DFT results

Formula	Space group	Method	Remark	Formation energy [eV per atom]	measured
AlIn₃N₂As₂	No. 6	PBE	-	-0.2	-
ZrVSi₄	No. 3	MACE-MPA-0 (machine-learned potential)	-	-0.4	-
BaSrZr₂O₆	No. 123	PBE	-	-3.3	-
CuSnO2	Pm	MACE-MPA-0 (machine-learned potential)	doubtful: it includes the strain energy of another functional's geometry	-1.0	-
lithium niobate (LiNbO₃)	No. 12	SevenNet-l3i5 (machine-learned potential)	-	-2.4	LiNbO3 (rhombohedral, R3c): formation enthalpy -1342 kJ/mol (powder, 298 K, oxide melt solution calorimetry with thermochemical cycle)
Pb2LaTaO6	Pmm2	LAK	doubtful: it includes the strain energy of another functional's geometry	-2.6	-
Sr₂HfZrO₆	No. 225	PBEsol	-	-3.4	-
SnMgS₂	No. 187	rev-vdW-DF2	-	-0.8	-
LaMgSi	I41md	LDA	-	-0.4	-
TiSnS₂Se₂	No. 6	MACE-MPA-0 (machine-learned potential)	doubtful: it includes the strain energy of another functional's geometry	-0.7	-
Zr₂NbN₃	No. 164	SevenNet-0 (machine-learned potential)	-	-1.5	-
SnPbSeTe	No. 25	LDA	-	-0.3	-
ordered W₀.₅Mo₀.₅O₃	No. 51	PBE	-	-2.1	-
ordered NbS₁.₅Se₀.₅	No. 156	r2SCAN	doubtful: it includes the strain energy of another functional's geometry	-1.1	-
Mn₂PtNi	No. 123	PBEsol	not the ground state	-0.1	-
ordered InAs₀.₆Sb₀.₄	No. 119	PBEsol	-	-0.1	-
Fe₂CoNi	No. 123	PBEsol	doubtful: it includes the strain energy of another functional's geometry	0.0	-
TiMoSi4	Amm2	PBE	doubtful: it includes the strain energy of another functional's geometry	-0.3	-
MoSTe	No. 186	LDA	-	-0.7	-
Ru₃Ir₂Co	No. 164	PW91	doubtful: it includes the strain energy of another functional's geometry	0.1	-
copper gallium oxide (CuGaO₂)	No. 160	PBEsol	-	-1.1	-
Mn₂Pb₂SnO₈	No. 5	PBE+U	-	-1.5	-
Li₂NbTaSe₆	No. 148	PBEsol	-	-0.8	-
HfRuTi₂O₈	No. 12	PBEsol	-	-2.7	-